Calculated properties

1. PbPd$_{5}$Sb (space group No. 123), (102) facet: r2SCAN meta-GGA γ$_{surf}$ 1.09 J/m^2
2. Nb$_{2}$HfThC$_{4}$ (space group No. 10), (111) facet: r2SCAN meta-GGA work function Φ 2.84 eV
3. Mg$_{7}$WO$_{16}$ (space group No. 1): r2SCAN meta-GGA net magnetic moment μ 0.00 μ_B/atom
4. Tb3Au3Ga8 (space group Immm): RPBE RPBE-calculated hydrogen adsorption energy ΔE_H* -0.258 eV
5. Ba$_{3}$Si$_{2}$As$_{4}$ (space group No. 15), (001) facet: DD-RSH-CAM, as a correction to r2SCAN depth of the DD-RSH-CAM conduction band minimum below the vacuum level 2.69 eV, DD-RSH-CAM ionization potential of the most stable surface 4.15 eV
6. Zn2Sn2As3N (space group C2): r2SCAN meta-GGA theoretical density 5.81 g/cm3, E$_{hull}$ (compound itself excluded from the hull) 92 meV/atom, cohesive energy per atom 2.98 eV atom⁻¹
7. Al$_{3}$Ru (space group No. 136), (212) facet: r2SCAN+rVV10 (remark: may be polar) γ$_{surf}$ 1.99 J/m^2
8. zinc-blende AlAs (space group F-43m), (110) surface: DD-RSH-CAM, as a correction to r2SCAN depth of the DD-RSH-CAM conduction band minimum below the vacuum level 3.61 eV, DD-RSH-CAM ionization potential of the most stable surface 5.86 eV [experiment: AlAs (F-43m): electron affinity = 3.5 eV (300 K), ionisation energy = 6 eV]
9. Pt$_{6}$UY (space group No. 123): r2SCAN meta-GGA theoretical density 17.78 g/cm3, E$_{hull}$ (compound itself excluded from the hull) -8 meV/atom, cohesive energy per atom 6.45 eV atom⁻¹, DOS(E$_{F}$) 0.62 per eV per atom
10. Bi$_{2}$W$_{3}$O$_{16}$Te$_{2}$ (space group No. 15), vanadium dopant on a Bi site: the study of a defect in HSE06 (with r2SCAN's lattice and size correction) donor level below the CBM (HSE06) 2.14 eV, defect acceptor charge transition level (CTL) relative to E$_{V}$ from the HSE06 hybrid functional 3.15 eV, HSE06 ionization energy of the deepest defect level, measured from the nearer band edge 2.14 eV
11. Ca2CdAs2 (space group Cm): HSE06 hybrid DFT computed band gap E$_{g}$ 1.42 eV [experiment: band gap = 1.0 eV (UV/vis absorption)]
12. VZr$_{7}$Ba$_{16}$O$_{32}$ (space group No. 123): r2SCAN0 atomic volume 16.5 Å³ per atom
13. Hf3N (space group R-3c): r2SCAN meta-GGA E$_{f}$ -1.05 eV atom⁻¹
14. MoBiO$_{4}$ (space group No. 52): r2SCAN meta-GGA (remark: the magnetic order is undecided) maximum local moment m$_{max}$ 0.48 Bohr magnetons, magnetic polarization J 0.13 T, absolute DOS spin polarization at E$_{F}$ 79 %, E(lowest non-FM order) − E(FM) 3 meV per magnetic atom
15. Bi$_{2}$TeS$_{2}$ (space group No. 160): HSE06 hybrid DFT computed band gap E$_{g}$ 1.21 eV
16. MgGa2SnN4 (space group I-42m), (102) surface: r2SCAN+rVV10 ionization energy 5.10 eV
17. Zn$_{3}$SeS$_{2}$ (space group No. 9): G₀W₀@r2SCAN, before the exciton computed G0W0 band gap without excitonic effects 3.37 eV
18. Mo$_{8}$Ga$_{7}$NiO$_{32}$ (space group No. 42): r2SCAN+U maximum local moment m$_{max}$ 1.66 Bohr magnetons, magnetic polarization J 0.00 T, E(lowest non-FM order) − E(FM) -12 meV per magnetic atom
19. RuNdSr$_{2}$O$_{6}$ (space group No. 12), (11$\bar{1}$) facet: HSE06, as a correction to r2SCAN+rVV10 (remark: from the mean of two faces 0.7 eV apart; about 1.4 eV more on a face of like energy; 4f levels left out) HSE06 ionization potential 4.98 eV, E$_{vac}$ − E$_{C}$ (HSE06) 2.52 eV
20. InAsO$_{3}$ (space group No. 148): HSE06+D3 E$_{f}$ -1.38 eV atom⁻¹
21. Zr$_{2}$NiTe$_{4}$ (space group No. 164): r2SCAN+rVV10 E$_{f}$ -0.78 eV atom⁻¹
22. MnPb$_{15}$S$_{48}$ (space group No. 1), (101) facet: r2SCAN+rVV10 (remark: may be polar) γ$_{surf}$ 0.26 J/m^2
23. SnAuTi$_{6}$ (space group No. 200), (100) facet: r2SCAN meta-GGA γ$_{surf}$ 1.84 J/m^2
24. Hg2CdTe2Se (space group Imm2): r2SCAN+rVV10 bulk modulus B 46 GPa
25. Pd$_{4}$YCa$_{3}$ (space group No. 123): r2SCAN meta-GGA bulk modulus B 65 GPa
26. Fe$_{2}$Y$_{3}$Si$_{3}$ (space group No. 63): r2SCAN, for its lowest face surface energy 1.05 J/m^2, workfunction ϕ 2.81 eV
27. V$_{3}$NaO$_{8}$ (space group No. 11), (20$\bar{1}$) facet: r2SCAN meta-GGA γ$_{surf}$ 0.43 J/m^2
28. BeP$_{2}$ (space group No. 15): HSE06 hybrid DFT net magnetic moment μ 0.00 μ_B/atom
29. Co$_{3}$CeB$_{2}$ (space group No. 191): r2SCAN meta-GGA maximum local moment m$_{max}$ 0.73 Bohr magnetons, magnetic polarization J 0.00 T, absolute DOS spin polarization at E$_{F}$ 40 %, E(lowest non-FM order) − E(FM) -24 meV per magnetic atom
30. NaO$_{4}$ (space group No. 10): HSE06 hybrid DFT maximum local moment m$_{max}$ 0.55 Bohr magnetons, magnetic polarization J 0.00 T, E(lowest non-FM order) − E(FM) -10 meV per magnetic atom
31. TlHf$_{4}$C$_{3}$ (space group No. 194): r2SCAN meta-GGA theoretical density 13.10 g/cm3, E$_{hull}$ (compound itself excluded from the hull) 2 meV/atom, cohesive energy per atom 7.22 eV atom⁻¹, DOS(E$_{F}$) 0.20 per eV per atom
32. VLi$_{4}$S$_{4}$ (space group No. 62): r2SCAN+rVV10 computed band gap E$_{g}$ 0.00 eV